| formula | symmetry | system | functional | remark | result | measured |
|---|---|---|---|---|---|---|
| Sr3BaS4 | Cmmm, #65 | - | MACE-MPA-0 (machine-learned potential) | without LO-TO splitting | highest zone-center phonon 235 cm-1 | - |
| FeZn5 | R32, #155 | - | PBEsol+SOC | not the ground state | density of states within about 0.2 eV of the Fermi level 0.799 states/eV per atom; largest spin moment on one atom 1.791 μB; largest orbital moment on one atom, in size 0.214 μB | - |
| Sn3Pb3S2Se4 | C2, #5 | - | r²SCAN | - | volume 27.8 Å³/atom | - |
| hexagonal BN | - | +1.5% uniaxial strain along [1-100], other dimensions held | LDA | - | calculated band gap 3.94 eV | unstrained BN (hexagonal, P63/mmc): band gap = 6.4 eV (approximate) |
| InGaB2N4 | I-42m | at 3 GPa | r²SCAN | - | lowest optical phonon at the zone centre (negative if imaginary) 212.2 cm⁻¹; mean lattice thermal conductivity at 300 K 33.43 W/(m K); lattice thermal conductivity across the c axis at 300 K 33.11 W/(m K); lattice thermal conductivity along the c axis at 300 K 34.08 W/(m K); mean lattice thermal conductivity at 300 K with a single isotope of each element 33.95 W/(m K) | - |
| Mg3GaN | Pm-3m, #221 | - | PET-OMAD-S (machine-learned potential) | - | bulk modulus 73 GPa | - |
| Ba2InPO6 | Fm-3m, #225 | - | GGA-PBEsol | - | volume 12.2 Å³/atom | - |
| Rb2PdH6 | Fm-3m, #225 | - | PET-OMat-S+D3(BJ) (machine-learned potential) | - | shear modulus (Hill average) 7.16 GPa; Young's modulus (Hill average) 18.72 GPa; elastic constant C11 25.41 GPa; elastic constant C12 11.59 GPa; elastic constant C44 7.33 GPa; Poisson's ratio (Hill average) 0.307 | - |
| HgSb2S2Cl2 | C2/m, #12 | - | r²SCAN | - | hole mass (harmonic mean over directions) 0.489 m_e | - |
| Heusler TaCo2Al | - | - | EAM (force field) | - | lowest optical phonon at the zone centre (negative if imaginary) 181.8 cm⁻¹ | - |
| ScGaAl | P4/nmm, #129 | - | MACE-MPA-0 (machine-learned potential) | - | bulk modulus 78 GPa | - |
| TaPt | Pmma, #51 | +1% uniaxial strain along [001] | EAM (force field) | doubtful: it relaxed to a cell whose proportions differ from the given one's by over 8% | volume 16.7 Å³/atom | - |
| Na7LiS4 | Pm, #6 | - | HSE | - | density 2.024 g/cm³; mean distance to the nearest neighbour 2.714 Å; lattice constant a 7.054 Å; lattice constant b 4.240 Å; lattice constant c 8.125 Å; β of the conventional cell 91.34 ° | - |
| brownmillerite-type Sr2In2O5 | - | +2.4% biaxial strain in the (100) plane | MACE-MPA-0 (machine-learned potential) | - | volume 16.6 Å³/atom | unstrained Sr2In2O5 (Ima2): volume = 15.46 Å³/atom (diffraction) |
| PbLaO2F | P21/m, #11 | - | LDA | - | hole mass (harmonic mean over directions) 1.258 m_e | - |
| La2TaNb3Ir4 | C222, #21 | - | HSE | without LO-TO splitting | highest zone-center phonon 279 cm-1 | - |
| Cu2ScAlSe4 | I-42m, #121 | - | PET-OMat-S (machine-learned potential) | - | volume 23.3 Å³/atom | - |
| SnGeSeTe | R3m, #160 | - | BEEF-vdW | - | elastic constant C13 16.92 GPa; elastic constant C33 24.22 GPa; elastic constant C44 19.11 GPa; Poisson's ratio (Hill average) 0.238; longitudinal speed of sound in a polycrystal 2.963 km/s; transverse speed of sound in a polycrystal 1.738 km/s | - |
| AgNCO | P21/m, #11 | +2% biaxial strain in the (001) plane, other dimensions held | LDA | - | lowest optical phonon at the zone centre (negative if imaginary) 34.51 cm⁻¹ | - |
| Ba2PbSnSe3S | Pm, #6 | - | PET-OMat-S (machine-learned potential) | - | volume 32.8 Å³/atom | - |
| LaInAlGe2 | P3m1, #156 | - | GGA-PBEsol | - | lowest optical phonon at the zone centre (negative if imaginary) 79.48 cm⁻¹; resistivity from phonons at 300 K (in the basal plane) 26.46 μΩ cm; resistivity from phonons at 300 K (along c) 198.3 μΩ cm; electron-phonon coupling constant λ 0.454; electrons' mean free path at 300 K 5.706 nm | - |
| Sc2Co5IrB4 | Cmmm, #65 | - | PET-OMat-S (machine-learned potential) | - | formation energy -0.55 eV/atom | - |
| Rh2Sn3Pb | Fmm2, #42 | - | r²SCAN | without LO-TO splitting | highest zone-center phonon 212 cm-1 | - |
| ZrRu2Ge | P4/mmm, #123 | - | GAM | - | bulk modulus 197 GPa | - |
| beta-BeO | - | - | r2SCAN+D3(BJ) | without LO-TO splitting | highest zone-center phonon 1005 cm-1 | BeO (bromellite, P63mc): highest zone-centre phonon = 1097 cm⁻¹ (Raman) |
| LaRh2GeP | I4mm | - | GGA-PBEsol | - | formation energy -1.06 eV/atom | - |
| TaPdGe2 | P4/nmm | - | GGA-PBEsol | - | elastic constant C33 244.6 GPa; elastic constant C44 90.37 GPa; Poisson's ratio (Hill average) 0.297; longitudinal speed of sound in a polycrystal 4.918 km/s; transverse speed of sound in a polycrystal 2.644 km/s; elastic Debye temperature 350.7 K | - |
| CsKIn2Pb2 | P4mm, #99 | +2.25% shear strain between [100] and [001] | r²SCAN | doubtful | density of states within about 0.2 eV of the Fermi level 0.176 states/eV per atom | - |
| TiTaW4 | Cmmm, #65 | - | optB88-vdW | - | volume 16.3 Å³/atom | - |
| SrPt2GeAl | I-4m2, #119 | - | r²SCAN | - | volume 20.0 Å³/atom | - |
| Y3Ru2Cd | P4/mmm, #123 | - | GAM | - | formation energy -0.21 eV/atom | - |
| Ga4AlSb2As3 | R3m, #160 | - | r²SCAN | - | formation energy -0.34 eV/atom | - |